Simulation summary

Compound, Symmetry, Case, Theory, Remark, Result, experimental value
Zr2TaC2, C2/c, -, r²SCAN+D3(BJ)-ATM, -, formation energy -0.87 eV per atom, -
C2H2N2S2, Pbca, at 4.5 GPa, HISS, "doubtful: the cells may differ in a second way, such as a distortion that only some of them made, so their differences needn't come from the stated change", calculated band gap 4.03 eV, -
TaTi3Co12, Immm, -, GGA-PBEsol, -, volume 11.4 Å³ per atom, -
C3H6N10O3, P1, at 4 GPa, optB88-vdW, -, hole mass (harmonic mean over directions) 1.799 m_e, -
Cs4K2SbP, P-6m2, +1% uniaxial strain along [0001], HSE, doubtful, hole mass (harmonic mean over directions) 1.419 m_e, -
TaNbB3, Amm2, +1.5% uniaxial strain along [010], r²SCAN, -, "density of states within about 0.2 eV of the Fermi level 0.256 states/eV per atom; energy relative to the unstrained cell 2.723 meV/atom; uniaxial stress, positive in tension 5.887 GPa", -
V2MnSn5Si, C2, "+3.6% biaxial strain in the (001) plane, other dimensions held", r²SCAN, -, magnetic moment 0.77 μB per atom, -
coesite (silica), C2/c, -, GW (G0W0@r²SCAN), -, calculated smallest direct gap 9.218 eV; median energy of the optical transitions 17.10 eV, "SiO2 (P42/mnm): optical gap = 8.75 eV (single crystal, 290 K, optical absorption threshold)"
SnS (tin monosulfide), P2_1/m, +3% biaxial strain in the (010) plane, PET-MAD-S 1.6 (machine-learned potential), -, "energy relative to the unstrained cell 4.770 meV/atom; mean in-plane stress, positive in tension 0.898 GPa", -
RbCO, I4/mmm, -, MACE-MPA-0 (machine-learned potential), without LO-TO splitting, highest zone-center phonon 1909 cm⁻¹, -
Sn3S2Se2Te2, P3m1, on the lattice of Pt3S2Se2Te2, TASK, -, density of states within about 0.2 eV of the Fermi level 0.177 states/eV per atom, -
Co2TaN3, C2/m, -, r²SCAN, -, density 10.53 g/cm³; mean distance to the nearest neighbour 2.046 Å; lattice constant a 5.161 Å; lattice constant b 8.996 Å; lattice constant c 4.932 Å; β of the conventional cell 110.1 °, -